Computed values

r2SCAN predicts that PbHgS₂ (space group P3m1, #156) (remark: doubtful: it includes the strain energy of another functional's geometry) has an E_form of -0.2 eV atom⁻¹.

PBE predicts that full-Heusler Co₂FeAl has an E_form of -0.4 eV atom⁻¹. In the lab, Co2FeAl (alloy, Pm-3m) shows a formation enthalpy of -90 kJ/mol (298 K, high-temperature direct synthesis calorimetry).

r2SCAN gives K₂Zn₆O₇ (space group P4₂/mnm, #136) an E_form of -1.6 eV atom⁻¹.

PBE gives Pt₄SiGe₃ (space group I4mm, #107) an E_form of -0.4 eV atom⁻¹.

PBE gives Ti₂ZnSn (space group Pmmm, #47) (remark: doubtful: it includes the strain energy of another functional's geometry) an E_form of -0.2 eV atom⁻¹.

PBEsol predicts that magnesium tantalate (space group P-42₁m, #113) has an E_form of -2.9 eV atom⁻¹.

PBEsol predicts that TaSi₅C₄Ge₂ (space group P3m1, #156) has an E_form of 0.2 eV atom⁻¹.

LDA gives Ge2SSe (space group R-3m) an E_form of -0.3 eV atom⁻¹.

RPBE gives BaGe2P2 (space group I4/mmm) (remark: doubtful: it includes the strain energy of another functional's geometry) an E_form of -0.2 eV atom⁻¹.

MACE-MPA-0 (machine-learned potential) predicts that MgGeZnO₃ (space group P3m1, #156) has an E_form of -1.7 eV atom⁻¹.

PBEsol gives TiTaSiGe (space group Pmmm, #47) (remark: doubtful: it includes the strain energy of another functional's geometry) an E_form of -0.4 eV atom⁻¹.

LDA gives In4Ga4P5As3 (space group Cm) (Cm order with 58% unlike pairs) (remark: doubtful: it includes the strain energy of another functional's geometry) an E_form of -0.2 eV atom⁻¹.

PBE gives Sc₂BiAl₃O₉ (space group Cmmm, #65) an E_form of -2.6 eV atom⁻¹.

r2SCAN gives germanium monosulfide (space group Ibam, #72) (remark: doubtful: it includes the strain energy of another functional's geometry) an E_form of -0.1 eV atom⁻¹. When GeS (orthorhombic, Pnma) is measured, the formation enthalpy is -69 kJ/mol, or -0.358 eV/atom.

MACE-MPA-0 (machine-learned potential) gives Cs2AuBiI6 (space group P4/mmm) an E_form of -0.9 eV atom⁻¹.

LDA gives MnNbO₄ (space group Cmmm, #65) (remark: not the ground state; doubtful: it includes the strain energy of another functional's geometry) an E_form of -2.4 eV atom⁻¹.